According to r2SCAN+rVV10, a (010)-oriented surface of Ca6Bi2S3 (space group C2/m, monoclinic) has a surface energy of 0.6 J/m².

At the r2SCAN meta-GGA level, a (21-31)-oriented surface of Na2MoO4 (space group R-3, rhombohedral) shows a surface energy of 0.3 J/m².

At the r2SCAN meta-GGA level, Lu8O11 (space group P-1, triclinic) shows a bulk modulus of 148 GPa.

At the r2SCAN meta-GGA level, LiAlSi2As4 (space group Pmn2_1, orthorhombic) shows a bulk modulus of 63 GPa.

According to RPBE, a (101)-oriented surface of YNiGe (space group Pnma, orthorhombic) (remark: on (101), nearest to Ni) has an energy of CH4's fragments side by side in RPBE of -0.27 eV.

At the r2SCAN meta-GGA level, Sc3Mn18Sn19 (space group P6/mmm, hexagonal) shows a volume of 20 Å³ per atom.

At the r2SCAN meta-GGA level, a (221)-oriented surface of L12 Fe3Al (space group Pm-3m, cubic) shows a surface energy of 2.4 J/m².

At the r2SCAN meta-GGA level, a (100)-oriented surface of Sr2RuTaO6 (space group P2_1/c, monoclinic) shows a surface energy of 1.4 J/m².

At the r2SCAN meta-GGA level, Ti3TaC4 (space group R-3m) shows a density of 7.43 g/cm³, an energy above competing phases of 21 meV/atom, a cohesive energy of 7.50 eV/atom and a states at Fermi level of 0.22 per eV per atom.

At the HSE06 hybrid DFT level, HgAl4O7 (space group C2/c, monoclinic) shows a calculated least direct gap of 3.89 eV and a calculated band gap with spin-orbit coupling of 3.88 eV.

At the r2SCAN meta-GGA level, Fe2TaGa (space group Fm-3m, cubic) shows a largest atomic moment of 1.99 μB, a magnetisation of 0.00 T, a size of the spin polarisation at Fermi level of 0.00 % and a lead of parallel spins over the best other order of -14 meV per magnetic atom.

According to r2SCAN meta-GGA, TiClF3 (space group I4_1/a, tetragonal) has a density of 2.65 g/cm³ and a cohesive energy of 4.87 eV/atom.

At the HSE06 hybrid DFT level, hawleyite (CdS) shows a calculated least direct gap of 2.14 eV and a calculated band gap with spin-orbit coupling of 2.12 eV. In experiments on it, the band gap is 2.42 eV (sphalerite, 298 K) and the band gap is 2.4 eV (sphalerite).

At the r2SCAN+U level, Rb2CrO4 (space group Pnma) shows a volume of 19 Å³ per atom. In the lab, it shows a volume of 18.45 Å³/atom (293 K, diffraction).

According to HSE06 hybrid DFT, Li13CuZr7N14 (space group P3, trigonal) has a calculated band gap with spin-orbit coupling of 2.59 eV.

According to r2SCAN meta-GGA, a (021)-oriented surface of Tl11CuPa4F32 (space group Pm, monoclinic) (remark: perhaps lowered by a distortion) has a surface energy of 0.2 J/m².

At the r2SCAN+rVV10 level, Cs2C13As3 (space group P-3) shows a volume of 22 Å³ per atom.

According to r2SCAN meta-GGA, Zr3Zn17 (space group Im-3, cubic) has a shear modulus of 62 GPa and a Young's modulus of 154 GPa.

According to r2SCAN meta-GGA, Gd3BiO6 (space group R-3, rhombohedral) has a shear modulus of 49 GPa and a Young's modulus of 127 GPa.

According to r2SCAN+rVV10, CsGa3Te4 (space group Cmmm, orthorhombic) has a bulk modulus of 22 GPa.

According to r2SCAN meta-GGA, LaAc2V2N6 (space group P4/nmm, tetragonal) has a magnetic moment of 0.0 μB per atom.

At the r2SCAN+U level, Zn11Fe6Sn6O32 (space group R32, rhombohedral) shows a density of 6.00 g/cm³ and an energy above competing phases of 20 meV/atom.

According to r2SCAN+rVV10, a (120)-oriented surface of NaIn2SbN4 (space group Pmn2_1, orthorhombic) has a surface energy of 1.5 J/m².

At the r2SCAN+rVV10 level, the (31-1) surface of Hf3Zr3O10Se2 (space group Pc) (remark: may be polar) shows a surface energy of 1.5 J/m².